CHf₂S₂Ti (space group R3m) was studied in r2SCAN, where its volume per atom equals 14.9 Å3/atom.

Within r2SCAN+rVV10, LiPt₂S₃ (space group P6₃mc) is found to have a volume per atom of 18.3 Å3/atom.

BrGe₂ (space group P3̄m1) was studied in r2SCAN+D4, where its volume per atom equals 27.3 Å3/atom.

AgO (space group C2/m) was studied in r2SCAN+rVV10, where its volume per atom equals 12.9 Å3/atom. As measured, AgO (C2/c) has a volume of 13.33 Å³/atom (diffraction).

Within r2SCAN+D4, Ge₃SeTe₂ (space group P3m1) is found to have a volume per atom of 26.4 Å3/atom.

Within r2SCAN, Sc2Ga5Sn (space group P4/mmm) is found to have a volume per atom of 18.2 Å3/atom.

Within r2SCAN, K₇RbSnZn (space group Pbcm) is found to have a volume per atom of 62.3 Å3/atom.

La₂LiO₆Sb (space group P2₁/c) was studied in r2SCAN, where its volume per atom equals 12.9 Å3/atom. Experimentally, it has a volume of 12.81 Å³/atom (diffraction).

BF₆K₂Na (space group Fm3̄m) was studied in HSE06, where its volume per atom equals 12.1 Å3/atom.

Within r2SCAN+rVV10, BKO₅U (space group P1) (without spin polarization) is found to have a volume per atom of 15.2 Å3/atom.

Within r2SCAN, AlHo₂Li (space group Fm3̄m) is found to have a volume per atom of 23.7 Å3/atom.

Within r2SCAN+rVV10, InSSeTl (space group P6₃/mmc) is found to have a volume per atom of 25.2 Å3/atom.